Li2YGaTe4 (I-4) by PET-OMat-S (machine-learned potential) → elastic stiffness constant C44 9.34 GPa, Voigt-Reuss-Hill Poisson ratio ν_VRH 0.359, aggregate compressional wave velocity V_P 2.820 km/s, isotropic aggregate V_S 1.322 km/s, elastic Debye temperature θ_D 136.4 K
Cs2AgAuTe2 (P-6m2) by BEEF-vdW → elastic stiffness constant C44 9.30 GPa, Voigt-Reuss-Hill Poisson ratio ν_VRH 0.264, aggregate compressional wave velocity V_P 2.534 km/s, isotropic aggregate V_S 1.435 km/s, elastic Debye temperature θ_D 139.1 K
ScZrRh2 (P4/mmm) by MACE-MPA-0 (machine-learned potential) → elastic stiffness constant C44 44.23 GPa, Voigt-Reuss-Hill Poisson ratio ν_VRH 0.369, aggregate compressional wave velocity V_P 4.891 km/s, isotropic aggregate V_S 2.231 km/s, elastic Debye temperature θ_D 288.7 K
D1a TiCu4 by PET-OMat-S (machine-learned potential) → elastic stiffness constant C44 76.51 GPa, Voigt-Reuss-Hill Poisson ratio ν_VRH 0.344, aggregate compressional wave velocity V_P 5.025 km/s, isotropic aggregate V_S 2.453 km/s, elastic Debye temperature θ_D 352.0 K
Cd6S5Se (P3m1) by Stillinger-Weber (force field) → elastic stiffness constant C44 36.97 GPa, Voigt-Reuss-Hill Poisson ratio ν_VRH 0.229, aggregate compressional wave velocity V_P 4.745 km/s, isotropic aggregate V_S 2.815 km/s, elastic Debye temperature θ_D 316.1 K
cadmium gallate (CdGa2O4) (P-42m) by PET-OMAD-S (machine-learned potential) → elastic stiffness constant C44 26.96 GPa, Voigt-Reuss-Hill Poisson ratio ν_VRH 0.391
BaCaAs2 (P-6m2) by PBEsol → elastic stiffness constant C44 28.73 GPa, Voigt-Reuss-Hill Poisson ratio ν_VRH 0.265, aggregate compressional wave velocity V_P 4.103 km/s, isotropic aggregate V_S 2.321 km/s, elastic Debye temperature θ_D 246.1 K
Sr4MgTe5 (I4/mmm) by PET-OMat-S (machine-learned potential) → elastic stiffness constant C44 15.43 GPa, Voigt-Reuss-Hill Poisson ratio ν_VRH 0.245, aggregate compressional wave velocity V_P 3.597 km/s, isotropic aggregate V_S 2.090 km/s, elastic Debye temperature θ_D 209.0 K
Ba4MgTe5 (R-3m) by PET-OMAD-S (machine-learned potential) → elastic stiffness constant C44 24.67 GPa, Voigt-Reuss-Hill Poisson ratio ν_VRH 0.293, aggregate compressional wave velocity V_P 3.231 km/s, isotropic aggregate V_S 1.749 km/s, elastic Debye temperature θ_D 172.5 K
InAl4Sb5 (R3m) by PET-OMat-S (machine-learned potential) → elastic stiffness constant C44 22.17 GPa, Voigt-Reuss-Hill Poisson ratio ν_VRH 0.269, calculated Vickers hardness (empirical relation) 3.741 GPa, aggregate compressional wave velocity V_P 4.221 km/s, isotropic aggregate V_S 2.374 km/s, elastic Debye temperature θ_D 249.3 K
Hg2Zn3S2Te3 (R3m) by PET-MAD-S 1.6 (machine-learned potential) → elastic stiffness constant C44 17.56 GPa, Voigt-Reuss-Hill Poisson ratio ν_VRH 0.326, aggregate compressional wave velocity V_P 3.439 km/s, isotropic aggregate V_S 1.749 km/s, elastic Debye temperature θ_D 193.6 K
Ga8PAs6Sb (R3m) by PET-OMat-S (machine-learned potential) → elastic stiffness constant C44 33.04 GPa, Voigt-Reuss-Hill Poisson ratio ν_VRH 0.237, calculated Vickers hardness (empirical relation) 5.564 GPa, aggregate compressional wave velocity V_P 4.636 km/s, isotropic aggregate V_S 2.720 km/s, elastic Debye temperature θ_D 310.5 K
KMgAsCl6 (P312) by PET-MAD-S 1.6 (machine-learned potential) → elastic stiffness constant C44 9.07 GPa, Voigt-Reuss-Hill Poisson ratio ν_VRH 0.292, aggregate compressional wave velocity V_P 3.657 km/s, isotropic aggregate V_S 1.981 km/s, elastic Debye temperature θ_D 216.4 K
Li9NTe3 (Pm-3m) by PBEsol → elastic stiffness constant C44 31.15 GPa, Voigt-Reuss-Hill Poisson ratio ν_VRH 0.198, aggregate compressional wave velocity V_P 4.591 km/s, isotropic aggregate V_S 2.816 km/s, elastic Debye temperature θ_D 360.9 K
W4Nb7Mo (I4/mmm) by SevenNet-l3i5 (machine-learned potential) → elastic stiffness constant C44 37.28 GPa, Voigt-Reuss-Hill Poisson ratio ν_VRH 0.412, aggregate compressional wave velocity V_P 4.863 km/s, isotropic aggregate V_S 1.877 km/s, elastic Debye temperature θ_D 245.1 K
Nb2MoNi (P4/mmm) by MACE-MPA-0 (machine-learned potential) → elastic stiffness constant C44 40.71 GPa, Voigt-Reuss-Hill Poisson ratio ν_VRH 0.374, aggregate compressional wave velocity V_P 5.339 km/s, isotropic aggregate V_S 2.394 km/s, elastic Debye temperature θ_D 320.9 K
RbTlBa2Br6 (R3) by PET-OMat-S (machine-learned potential) → elastic stiffness constant C44 5.47 GPa, Voigt-Reuss-Hill Poisson ratio ν_VRH 0.363, aggregate compressional wave velocity V_P 2.268 km/s, isotropic aggregate V_S 1.051 km/s, elastic Debye temperature θ_D 98.55 K
Ga4BAs5 (I-4m2) by PET-OMat-S+D3(BJ) (machine-learned potential) → elastic stiffness constant C44 54.24 GPa, Voigt-Reuss-Hill Poisson ratio ν_VRH 0.254, calculated Vickers hardness (empirical relation) 6.770 GPa, aggregate compressional wave velocity V_P 5.076 km/s, isotropic aggregate V_S 2.913 km/s, elastic Debye temperature θ_D 349.9 K
Hf3ZrTi2N6 (P-6m2) by MACE-MPA-0 (machine-learned potential) → elastic stiffness constant C44 116.7 GPa, Voigt-Reuss-Hill Poisson ratio ν_VRH 0.255, aggregate compressional wave velocity V_P 6.701 km/s, isotropic aggregate V_S 3.841 km/s, elastic Debye temperature θ_D 570.3 K
BaTiAs2O8 (P-3m1) by PET-OMAD-S (machine-learned potential) → elastic stiffness constant C44 34.70 GPa, Voigt-Reuss-Hill Poisson ratio ν_VRH 0.315, aggregate compressional wave velocity V_P 4.991 km/s, isotropic aggregate V_S 2.592 km/s, elastic Debye temperature θ_D 346.8 K
LiRuF6 (P312) by SevenNet-l3i5+D3(BJ) (machine-learned potential) → elastic stiffness constant C44 16.83 GPa, Voigt-Reuss-Hill Poisson ratio ν_VRH 0.267, aggregate compressional wave velocity V_P 3.820 km/s, isotropic aggregate V_S 2.152 km/s, elastic Debye temperature θ_D 311.0 K
Mn2AlPb (I4mm) by PET-OMat-S (machine-learned potential) → elastic stiffness constant C44 28.95 GPa, Voigt-Reuss-Hill Poisson ratio ν_VRH 0.137, aggregate compressional wave velocity V_P 3.643 km/s, isotropic aggregate V_S 2.363 km/s, elastic Debye temperature θ_D 298.7 K
lithium tetraselenophosphate (Li3PSe4) (I-42m) by SevenNet-0 (machine-learned potential) → elastic stiffness constant C44 8.57 GPa, Voigt-Reuss-Hill Poisson ratio ν_VRH 0.369, aggregate compressional wave velocity V_P 3.147 km/s, isotropic aggregate V_S 1.435 km/s, elastic Debye temperature θ_D 167.1 K
FrLuS2 (P63/mmc) by PET-MAD-S 1.6+D3(BJ) (machine-learned potential) → elastic stiffness constant C44 18.41 GPa, Voigt-Reuss-Hill Poisson ratio ν_VRH 0.265, aggregate compressional wave velocity V_P 3.455 km/s, isotropic aggregate V_S 1.953 km/s, elastic Debye temperature θ_D 212.5 K
Al3Ga2N4As (R3m) by SevenNet-l3i5 (machine-learned potential) (remark: doubtful: it relaxed to a cell whose proportions differ from the given one's by over 8%) → elastic stiffness constant C44 27.58 GPa, Voigt-Reuss-Hill Poisson ratio ν_VRH 0.333, aggregate compressional wave velocity V_P 6.333 km/s, isotropic aggregate V_S 3.170 km/s, elastic Debye temperature θ_D 456.2 K
TiNiGe (P-62m) by PET-OMat-S (machine-learned potential) → elastic stiffness constant C44 96.99 GPa, highest Γ-point phonon frequency of the simulation cell 300.1 cm^-1, Voigt-Reuss-Hill Poisson ratio ν_VRH 0.300, aggregate compressional wave velocity V_P 5.900 km/s, isotropic aggregate V_S 3.152 km/s, elastic Debye temperature θ_D 435.2 K
Ti2HfGa5 (I4mm) by PET-OMat-S (machine-learned potential) (remark: doubtful: the cell is unstable against strain in DFT) → elastic stiffness constant C44 16.63 GPa, Voigt-Reuss-Hill Poisson ratio ν_VRH 0.446
Ga8P4As3Sb (P3m1) by PBEsol → elastic stiffness constant C44 34.52 GPa, Voigt-Reuss-Hill Poisson ratio ν_VRH 0.250, calculated Vickers hardness (empirical relation) 6.499 GPa, aggregate compressional wave velocity V_P 5.165 km/s, isotropic aggregate V_S 2.981 km/s, elastic Debye temperature θ_D 351.5 K
Cu2GaAl3 (P-4m2) by MACE-MPA-0 (machine-learned potential) → elastic stiffness constant C44 48.91 GPa, Voigt-Reuss-Hill Poisson ratio ν_VRH 0.296, aggregate compressional wave velocity V_P 5.649 km/s, isotropic aggregate V_S 3.040 km/s, elastic Debye temperature θ_D 399.1 K
Pb3ZrTi2O9 (P4mm) by MACE-MPA-0 (machine-learned potential) → elastic stiffness constant C44 7.92 GPa, Voigt-Reuss-Hill Poisson ratio ν_VRH 0.339, aggregate compressional wave velocity V_P 3.612 km/s, isotropic aggregate V_S 1.783 km/s, elastic Debye temperature θ_D 243.0 K
wurtzite zinc selenide (P63mc), 1 GPa by PET-OMAD-S (machine-learned potential) → elastic stiffness constant C44 24.04 GPa, Voigt-Reuss-Hill Poisson ratio ν_VRH 0.317, aggregate compressional wave velocity V_P 4.428 km/s, isotropic aggregate V_S 2.293 km/s, elastic Debye temperature θ_D 272.6 K; vs observed: ZnSe (F-43m) at ambient pressure: Poisson's ratio = 0.28 (polycrystal, CVD), longitudinal speed of sound = 4.27 km/s (298 K), transverse speed of sound = 2.46 km/s, Debye temperature = 289 K (calorimetric, low-temperature heat capacity)
LaMnSbO6 (P312) by PBEsol → elastic stiffness constant C44 58.82 GPa, largest on-site spin moment 2.511 μ_B, Voigt-Reuss-Hill Poisson ratio ν_VRH 0.329, aggregate compressional wave velocity V_P 6.218 km/s, isotropic aggregate V_S 3.142 km/s, elastic Debye temperature θ_D 445.3 K